Computed values

compound  symmetry  system  functional  result  experimental value
MnCoTi2O6  R3  -  DFT (PBEsol)  a 4.986 Å; c 13.88 Å; mass per unit volume 5.093 g/cm³; mean nearest-neighbour distance 1.916 Å  -
BAlN2  P-4m2  biaxial ε∥ = -0.5%, (001) plane  DFT (PBEsol)  a 2.783 Å; c 4.149 Å; mass per unit volume 3.402 g/cm³; mean nearest-neighbour distance 1.689 Å; min. B–1NN distance 1.637 Å; longest B bond length in the first coordination shell 1.637 Å  -
antifluorite Rb2Se  -  -  r2SCAN meta-GGA  a 8.052 Å; mass per unit volume 3.179 g/cm³; mean nearest-neighbour distance 3.487 Å  a = 8.019 Å (diffraction), density 3.22 g/cm³
Y2Sc3N5  R-3m  biaxial ε∥ = -3%, (0001) plane  DFT (PBE)  a 3.210 Å; c 41.04 Å; mass per unit volume 5.205 g/cm³; mean nearest-neighbour distance 2.294 Å; min. N–1NN distance 2.264 Å; longest N bond length in the first coordination shell 2.365 Å  -
RuCoSi4  P4/mmm  at 8 GPa  DFT (PBE)  a 3.694 Å; c 5.869 Å; mass per unit volume 5.647 g/cm³; mean nearest-neighbour distance 2.304 Å; min. Si–1NN distance 2.276 Å; longest Si bond length in the first coordination shell 2.658 Å  -
IrRhCu6  P-6m2  biaxial ε∥ = +1.6%, (0001) plane  DFT (PBEsol)  a 5.249 Å; c 4.130 Å; mass per unit volume 11.40 g/cm³; mean nearest-neighbour distance 2.556 Å; min. Cu–1NN distance 2.550 Å; longest Cu bond length in the first coordination shell 2.666 Å  -
ordered LaW0.5Mo0.5N3  Pmm2  at 2.5 GPa  DFT (PBE)  a 3.921 Å; cell parameter along the b axis 7.844 Å; c 4.326 Å; mass per unit volume 8.008 g/cm³; mean nearest-neighbour distance 2.026 Å; min. Mo–1NN distance 1.776 Å  -
LaB2C2  P4/mbm  +2% biaxial strain in the (001) plane  DFT (PBE)  a 5.510 Å; c 3.946 Å; mass per unit volume 5.116 g/cm³; mean nearest-neighbour distance 1.827 Å; min. La–1NN distance 2.860 Å; longest La bond length in the first coordination shell 2.906 Å  unstrained LaB2C2 (P4/mbm): a = 5.402, c = 3.959 Å (diffraction)
YCr4Fe8  I4/mmm  -  DFT (PBE)  a 8.300 Å; c 4.694 Å  -
Sr2VIrO6  C2/m  -  PBE+U  a 9.617 Å; cell parameter along the b axis 5.539 Å; c 5.608 Å; cell angle beta (conventional cell) 125.5 degrees  -
Ga3PAs2  P3m1  +0.75% biaxial strain in the (0001) plane  DFT (PBE)  a 4.035 Å; c 9.780 Å; mass per unit volume 4.695 g/cm³; mean nearest-neighbour distance 2.442 Å; min. Ga–1NN distance 2.389 Å; longest Ga bond length in the first coordination shell 2.487 Å  -
Bi2SSeTe  R3m  -  PBE+D3(BJ)  a 4.171 Å; c 28.67 Å; mass per unit volume 7.572 g/cm³; mean nearest-neighbour distance 2.948 Å; min. S–1NN distance 2.964 Å; longest S bond length in the first coordination shell 3.003 Å  -
Mg6ZnS7  R-3m  -  DFT (PBEsol)  a 3.647 Å; c 62.47 Å; mass per unit volume 3.016 g/cm³; mean nearest-neighbour distance 2.573 Å; min. Zn–1NN distance 2.534 Å; longest Zn bond length in the first coordination shell 2.534 Å  -
CaCuSnO4  I4mm  at 6 GPa  DFT (PBEsol)  a 3.731 Å; c 11.24 Å; mass per unit volume 6.077 g/cm³; mean nearest-neighbour distance 2.024 Å; min. O–1NN distance 1.872 Å; longest O bond length in the first coordination shell 2.272 Å  -
ScIn4GaN6  C2/m  -  DFT (PBEsol)  a 16.71 Å; cell parameter along the b axis 3.221 Å; c 5.599 Å; mass per unit volume 7.682 g/cm³; mean nearest-neighbour distance 2.241 Å; cell angle beta (conventional cell) 109.3 degrees  -
SrCoSn2O6  C2/c  -  PBE+U  a 10.84 Å; cell parameter along the b axis 9.285 Å; c 5.495 Å; cell angle beta (conventional cell) 95.10 degrees  -
ordered TiGe0.25Si1.75  C2  under uniaxial strain of +1% in the [001] direction  r2SCAN meta-GGA  a 8.541 Å; cell parameter along the b axis 8.280 Å; c 4.858 Å; mass per unit volume 4.454 g/cm³; mean nearest-neighbour distance 2.533 Å; min. Si–1NN distance 2.500 Å  -
ZrTa4W3C8  R3m  biaxial ε∥ = -1.6%, (0001) plane  DFT (PBEsol)  a 3.086 Å; c 62.28 Å; mass per unit volume 14.19 g/cm³; mean nearest-neighbour distance 2.186 Å; min. W–1NN distance 2.151 Å; longest W bond length in the first coordination shell 2.207 Å  -
ordered Sn0.5Ge0.5S0.5Se0.5  Pm  -  r2SCAN+rVV10  a 4.511 Å; cell parameter along the b axis 3.876 Å; c 11.13 Å; mass per unit volume 5.162 g/cm³; mean nearest-neighbour distance 2.551 Å; cell angle beta (conventional cell) 90.17 degrees  -
Pb3ZrTi2O9  Pmm2  biaxial ε∥ = +3%, (100) plane  DFT-LDA  a 3.850 Å; cell parameter along the b axis 12.07 Å; c 4.315 Å; mass per unit volume 7.889 g/cm³; mean nearest-neighbour distance 2.015 Å; min. Ti–1NN distance 1.753 Å  -
HfN  P63/mmc  -  DFT (PBEsol)  a 3.119 Å; c 5.382 Å; mass per unit volume 14.10 g/cm³; mean nearest-neighbour distance 2.248 Å  HfN (Fm-3m): density 14 g/cm³ (theoretical density)
MgZnO2  P3m1  +3.6% uniaxial strain along [0001]  DFT (PBE)  a 3.267 Å; c 5.395 Å; mass per unit volume 4.053 g/cm³; mean nearest-neighbour distance 2.003 Å; min. Mg–1NN distance 1.989 Å; longest Mg bond length in the first coordination shell 2.022 Å  -
AlTaO4  P-4m2  at 4.5 GPa  DFT (PBEsol)  a 3.369 Å; c 5.050 Å; mass per unit volume 7.878 g/cm³; mean nearest-neighbour distance 1.905 Å; mean Al-site bond distance (CN = 8) 2.124 Å  AlTaO4 (alumotantite, Pbcn) at ambient pressure: density 7.47 g/cm³
Hf4ZrS10  -  sheet  DFT-LDA  a 3.574 Å; cell parameter along the b axis 30.92 Å; mean nearest-neighbour distance 2.511 Å; thickness excluding van der Waals radii 2.889 Å; min. Zr–1NN distance 2.525 Å; longest Zr bond length in the first coordination shell 2.531 Å  -
Au2AgSi  P-6m2  at 0.5 GPa  DFT-LDA  a 3.796 Å; c 17.39 Å; mass per unit volume 12.16 g/cm³; mean nearest-neighbour distance 2.598 Å; mean Si-site bond distance (CN = 6) 2.586 Å  -
WVS3Se  P3m1  +3% uniaxial strain along [11-20]  PBE+D3(BJ)  a 3.184 Å; c 12.05 Å; mass per unit volume 6.318 g/cm³; mean nearest-neighbour distance 2.387 Å; min. S–1NN distance 2.321 Å; longest S bond length in the first coordination shell 2.429 Å  -
SnSi5Ge6  P3m1  -  DFT (PBEsol)  a 3.962 Å; c 19.69 Å; mass per unit volume 4.310 g/cm³; mean nearest-neighbour distance 2.421 Å; min. Sn–1NN distance 2.538 Å; longest Sn bond length in the first coordination shell 2.635 Å  -
ordered InP0.5As0.5  R3m  -  DFT (PBEsol)  a 4.231 Å; c 41.48 Å; mass per unit volume 5.198 g/cm³; mean nearest-neighbour distance 2.576 Å; min. In–1NN distance 2.548 Å; longest In bond length in the first coordination shell 2.634 Å  -
Na2ZnFeF7  Ima2  -  PBE+U  a 10.56 Å; cell parameter along the b axis 7.624 Å; c 7.334 Å  -
calcite-type GaBO3  R-3c  -1% uniaxial strain along [1-100]  DFT (PBEsol)  a 4.559 Å; c 14.22 Å; mass per unit volume 4.971 g/cm³; mean nearest-neighbour distance 1.501 Å; min. Ga–1NN distance 1.984 Å; longest Ga bond length in the first coordination shell 2.004 Å  unstrained GaBO3 (R-3c): a = 4.566, c = 14.176 Å (single crystal, 100 K, single-crystal X-ray diffraction)
Li9Ge4  P63/mmc  under uniaxial strain of -1.2% in the [0001] direction  DFT (PBE)  a 4.473 Å; c 23.51 Å; mass per unit volume 2.877 g/cm³; mean nearest-neighbour distance 2.581 Å; min. Ge–1NN distance 2.403 Å; longest Ge bond length in the first coordination shell 3.146 Å  unstrained Li9Ge4 (Cmcm): density 2.71 g/cm³ (single crystal, X-ray density, X-ray diffraction)
LiMgPdSn  F-43m  -  DFT (PBEsol)  a 6.426 Å; mass per unit volume 6.416 g/cm³; mean nearest-neighbour distance 2.783 Å  a = 6.412 Å (powder X-ray diffraction)